{"compound": "Zr2SiGeO8", "space_group": "I-4", "method": "MACE-MPA-0+D3(BJ) (machine-learned potential)", "volume per atom [Å3/atom]": 10.4}
{"compound": "SrBiO2F", "system": "two-dimensional (2D) nanosheet", "method": "HSE06@PBE", "theoretical lowest direct band-gap energy E_dir [eV]": 2.122}
{"compound": "B2NSb", "space_group": "#187", "method": "rev-vdW-DF2", "theoretical density [g/cm³]": 4.196, "mean nearest-neighbor separation [angstrom]": 1.933, "unit-cell edge length a [angstrom]": 3.348, "average distance from the Sb site to its 3 nearest neighbors [angstrom]": 1.933}
{"compound": "VNb2TaO8", "space_group": "#6", "method": "MACE-MPA-0 (machine-learned potential)", "remark": "without LO-TO splitting", "highest phonon wavenumber at q = 0 (without LO–TO splitting) [cm-1]": 699}
{"compound": "GeSc2S2Te2", "space_group": "Cm", "system": "at 4 GPa", "method": "rev-vdW-DF2", "volume per atom [Å3/atom]": 23.6}
{"compound": "GaAlAs2", "space_group": "#9", "method": "DFT (PBE)", "remark": "doubtful: it includes the strain energy of another functional's geometry", "configurational energy (Cm ordering taken as zero) [meV/atom]": -0.015}
{"compound": "strontium titanate", "space_group": "#99", "method": "rev-vdW-DF2", "volume per atom [Å3/atom]": 12.1, "lab value": "SrTiO3 (Pm-3m): volume 11.91 Å³/atom (diffraction)"}
{"compound": "Pt2Co3AgAl6", "space_group": "P-3m1", "method": "DFT (PBE)", "theoretical band gap [eV]": 0.00}